DFT results

crystal & space group & case & theory & remark & result & experiment \\
\hline
B$_{3}$Al$_{2}$As$_{5}$ & C2, no. 5 & (100) facet, 8.2 Å slab & DFT-PBEsol & doubtful: it includes the strain energy of another functional's geometry & E$_{surf}$ 1.36 J/m^2 & - \\
Ni2Cu3 & - & (001) film, about 12 Å thick ({110} on the underlying cubic axes), with Ag for the outermost Cu & DFT-PBE & doubtful & density of electronic states g(E) within roughly 0.2 eV on either side of the Fermi level 0.808 states/eV per atom & - \\
titanium vanadium oxide TiVO$_{4}$ & Pmn2$_{1}$, no. 31 & (100) facet, 5.8 Å slab & DFT-PBE & - & mean nearest-neighbor separation 1.773 Å; vertical distance between the film's topmost and bottommost nuclei 4.693 Å; smallest interatomic separation 1.737 Å & - \\
SnGe & Pmma & (001) surface, 18.5 Å film, hydrogen-capped & DFT-PBEsol & - & E$_{surf}$ with the bulk solid and H$_{2}$ molecules as reference states 0.773 J/m^2 & - \\
ordered Na$_{0.5}$Li$_{1.5}$CO$_{3}$ & C2/m, no. 12 & - & DFT-PBEsol & doubtful: it includes the strain energy of another functional's geometry & enthalpy of formation -1.81 eV per atom & - \\
H$_{4}$NF-I & - & - & PBE0@PBE & - & calculated widest DOS gap near the Fermi level E$_{F}$ 8.802 eV; calculated highest occupied to lowest unoccupied eigenvalue gap 8.802 eV & - \\
monoclinic KO$_{3}$Cl & - & (010) facet, 11.2 Å slab & DFT-r2SCAN & - & calculated E$_{gap}$ 5.76 eV & bulk KO3Cl (P21/m): band gap 8.0 eV (reflection and photoemission yield spectra) \\
ordered Ga$_{1.5}$Al$_{0.5}$O$_{3}$ & R3, no. 146 & neutral Ga-on-Al antisite defect, supercell of 40 atoms & MS2 & - & calculated widest DOS gap near the Fermi level E$_{F}$ 3.592 eV; calculated highest occupied to lowest unoccupied eigenvalue gap 3.592 eV & Ga1.5Al0.5O3 (alloy, monoclinic beta, C2/m): band gap 5.15 eV (film, XPS energy loss onset) \\
praseodymium titanium aluminum oxide (Pr2TiAlO6) & R-3 & - & DFT-PBE & - & net magnetic moment μ 0.50 Bohr magnetons per atom & - \\
copper tin sulfide Cu$_{2}$SnS$_{3}$ & Cc, no. 9 & (010) facet, 11.3 Å slab & DFT-PBE & - & electron affinity χ 4.68 eV & - \\
ordered Hf$_{0.75}$Zr$_{0.25}$O$_{2}$ & Pmm2, no. 25 & neutral vacancy on the Hf sublattice (site 2 of 2), 24-atom host supercell, chemical potentials taken from the elemental phases & MACE-MPA-0 (machine-learned potential) & - & ΔE$_{f}$ 16.18 eV & - \\
YOBr & P4/nmm, no. 129 & - & PBE0@PBE & - & calculated E$_{gap}$ 6.70 eV & - \\
TiW$_{2}$ intermetallic & Fmmm, no. 69 & (100) facet, 4.8 Å slab & DFT-PBEsol & doubtful: it includes the strain energy of another functional's geometry & E$_{surf}$ 3.29 J/m^2 & - \\
CrSi & P213 & (001) surface, 9.1 Å film & DFT (LDA) & doubtful & density of electronic states g(E) within roughly 0.2 eV on either side of the Fermi level 0.974 states/eV per atom & - \\
ordered YNi$_{4}$Ga$_{0.5}$Al$_{0.5}$ & Cmmm, no. 65 & neutral Al-on-Y antisite defect, 36-atom host supercell, chemical potentials taken from the elemental phases & DFT-r2SCAN & doubtful: it includes the strain energy of another functional's geometry & ΔE$_{f}$ 1.68 eV & - \\
Ag3Cd & P63/mmc & (0001) surface, 7.1 Å film & DFT-PBEsol & - & mean nearest-neighbor separation 2.895 Å; vertical distance between the film's topmost and bottommost nuclei 5.054 Å; smallest interatomic separation 2.891 Å & - \\
CdI2-type HfS$_{2}$ & - & - & rev-vdW-DF2 & - & calculated minimum direct band gap 1.820 eV & - \\
tetragonal SrTiO3 & I4/mcm & (100) surface, 8.3 Å film & PBE+U & doubtful: it includes the strain energy of another functional's geometry & E$_{surf}$ 1.21 J/m^2 & - \\
nickel oxide NiO & Fm$\bar{3}$m, no. 225 & Cu substitutional on Ni, x_Cu = 12.5% & DFT-PBE & not the ground state & cell length a 4.216 Å; mean distance between the dopant and its 6 nearest neighbours 2.174 Å; lattice volume change on a per-atom basis 0.185 % & - \\
cubic BaCl2 & Fm-3m & (111) surface, 8.5 Å film & DFT-PBEsol & - & E$_{surf}$ 0.20 J/m^2 & - \\
MoSeTe & P$\bar{6}$m2, no. 187 & neutral Mo-on-Se antisite defect, supercell of 24 atoms & DFT-HSE06 & doubtful & calculated widest DOS gap near the Fermi level E$_{F}$ 0.632 eV; total spin moment per cell 2 μ_B & - \\
titanium nickel germanide TiNiGe & Pnma, no. 62 & (100) facet, 12.3 Å slab & DFT-PBEsol & - & work function Φ 2.99 eV & - \\
Sn$_{2}$GeS$_{2}$Se$_{4}$ & Cm, no. 8 & 2D sheet, layer number N = 1 & PBE+D3(BJ) & - & cleavage energy E$_{cl}$ 0.36 J/m^2 & - \\
indium telluride InTe & P6$_{3}$/mmc, no. 194 & 2D sheet, 3 layers thick & HSE06@PBE & - & calculated minimum direct band gap 1.307 eV & InTe (P63/mmc): band gap 1.8 eV (film, 2 layers, scanning tunnelling spectroscopy) \\